Calculated properties

compound	space group	system	experimental value	functional	remark	calculated band gap [eV]
trigonal AlGaCu2O4	P-3m1, no. 164	-	CuAl0.5Ga0.5O2 (alloy, R-3m): band gap = 2.84 eV (optical absorption)	GW (G₀W₀@PBEsol)	-	2.56
MnFe3Ni4	P2/m	+0.75% biaxial strain in the (001) plane	-	AM05	-	0.00
orthorhombic ordered Cd0.8Hg0.2S	Imm2, no. 44	-	-	WC	-	0.62
orthorhombic NiPdGeSi	Pmn21, no. 31	-	-	DFT-r2SCAN	-	0.00
monoclinic ordered Hf0.25Ti0.75O2	Cm, no. 8	-	-	revPBE	-	2.86
orthorhombic PbSnSeTe	Pmn21, no. 31	-	-	rev-vdW-DF2	doubtful: the k-points may have missed a band edge, or a crossing of bands	0.58
trigonal GaAl2As2Bi	P3m1, no. 156	-	-	r2SCAN+D4	-	0.00
paraelectric hexagonal MnScO3	-	-	-	DFT-PBEsol	-	0.00
trigonal CO2	P3221, no. 154	at 7.5 gigapascals	-	GW (G₀W₀@PBEsol)	-	9.19
BaSrCaMgSi2O8	P3m1	-3% uniaxial strain along [0001]	-	DFT-PBE	-	4.87
tetragonal Ti2BiKO6	P4/mmm, no. 123	at 10 gigapascals	K0.5Bi0.5TiO3 (alloy, P4mm) at ambient pressure: optical gap = 3.01 eV (ceramic, direct, (αhν)^2 plot, UV-visible Tauc plot)	HSEsol	-	3.44
rhombohedral TiZr2Hf2N5	R-3m, no. 166	ε_biax = +1% in the (0001) plane	-	DFT-r2SCAN	-	0.00
rhombohedral AlGa3TlAs5	R3m, no. 160	-	-	BLYP+D3(BJ)	-	0.00
orthorhombic W3VGe4Si4	Imm2, no. 44	at 2.5 gigapascals	-	DFT-PBE	-	0.00
monoclinic ordered Sc0.8Ga0.2N	C2/m, no. 12	-	-	DFT-r2SCAN	-	0.81
tetragonal Ti4CaSrBa2O12	I4/mmm, no. 139	+2% equibiaxial strain in (110), other strain components zero	-	PBE0	-	4.00
orthorhombic CdPbCs2Br6	Pmm2, no. 25	-	-	DFT-HSE06	-	1.29
orthorhombic AlIn2P2Sb	Imm2, no. 44	-	-	PBE0	-	1.63
orthorhombic ZrHfSi2O8	Cmm2, no. 35	in the HfZrTi2O8 lattice	-	DFT-PBE	-	2.72
AlB2N3	Cm	+1% uniaxial strain along [001]	-	HSE06@PBE	-	4.17
rhombohedral Fe3SO6	R3, no. 146	at 15 gigapascals	-	DFT (LDA)	-	0.00
orthorhombic ordered Mg0.75Zn0.25F2	Pmmm, no. 47	-	-	HSE06@PBE	-	8.03
TlI	-	freestanding sheet, ε_biax = +3% in plane	-	PBE0@PBE	-	4.28
BaCu2O2	I41/amd	-4.5% biaxial strain in the (100) plane	-	mBJ	-	1.34
W3Mo	R-3m	-1% biaxial strain in the (0001) plane	-	DFT-r2SCAN	-	0.00
rhombohedral MoTi2Hf2N5	R3m, no. 160	-	-	TPSS	-	0.00
rhombohedral SnCd2Pb2Te5	R3m, no. 160	+1.5% equibiaxial strain in (0001), other strain components zero	-	DFT-PBEsol	-	0.00
CuPt-ordered In0.5Ga0.5P	-	uniaxially strained by +0.5% along [0001]	unstrained In0.5Ga0.5P (CuPt-ordered, R3m): band gap = 1.85 eV (298 K, ordered alloy, smallest gap observed)	HSE06@PBE	-	1.44
NbTaZr2S4Se4	-	freestanding sheet	-	DFT (LDA)	-	0.00
orthorhombic PAsO4	Pnma, no. 62	ε_biax = -3% in the (100) plane	-	DFT (LDA)	-	4.81
SbVC2	P63mc	-	-	r2SCAN+rVV10	-	0.00
tetragonal ordered Ga0.4Al0.6As	I-4m2, no. 119	ε_biax = +0.8% in the (001) plane	-	DFT-PBE	-	0.89